| formula | space group | case | theory | remark | result | measured |
|---|---|---|---|---|---|---|
| TiCo2Ni | P4/mmm | - | MACE-MPA-0 (machine-learned potential) | without LO-TO splitting | top zone-centre optical mode 289 cm⁻¹ | - |
| PbSe | Cmcm | - | GW (G0W0 from PBE) | - | calculated minimum direct band gap 1.099 eV | PbSe (rocksalt, Fm-3m): smallest direct gap = 0.29 eV (300 K) |
| pyrophanite (MnTiO3) | R-3 | +2% uniaxial strain along [0001], other dimensions held | MACE-MPA-0 (machine-learned potential) | - | strain energy 3.459 meV/atom; uniaxial tensile stress (negative in compression) 4.820 GPa | - |
| GeSiN2O | Cm | - | DFT (LDA) | doubtful: it includes the strain energy of another functional's geometry | E_f -1.41 eV/atom | - |
| HfZrO4 | P-4m2 | uniaxial [001] strain of -2% | GW (G0W0 from LDA) | - | calculated band gap Eg 5.88 eV | - |
| VSnSe4 | - | two-dimensional (2D) nanosheet | optB86b-vdW | - | work function φ 5.65 eV | - |
| hexagonal Na3Sb | - | under biaxial strain of +1.5% in the (0001) plane | DFT (r2SCAN) | without LO-TO splitting | top zone-centre optical mode 203 cm⁻¹ | - |
| BaPbHf2O6 | Pmm2 | uniaxial [001] strain of +2.4% | DFT (PBEsol) | - | strain energy 5.120 meV/atom; uniaxial tensile stress (negative in compression) 4.579 GPa | - |
| Nd2NiO4 | Fmmm | at a pressure of 5 GPa | hybrid DFT (HSE06) | - | largest single-site spin moment (m_max) 2.870 μB | Nd2NiO4 (P42/ncm): ordered moment = 3.2 μB (for Nd, at 1.5 K, by neutron diffraction, on a polycrystal) |
| anti-ThCr2Si2-type Er2BiO2 | - | - | MACE-MPA-0 (machine-learned potential) | - | atomic volume 20.4 Å^3/atom | - |
| MgZnO2 | P-4m2 | under biaxial strain of -0.5% in the (001) plane | DFT (PBE) | - | lowest optical-branch frequency at the BZ center (negative for an imaginary mode) 178.4 cm⁻¹ | - |
| La3LuO6 | Pm | - | SevenNet-l3i5 (machine-learned potential) | - | atomic volume 16.2 Å^3/atom | - |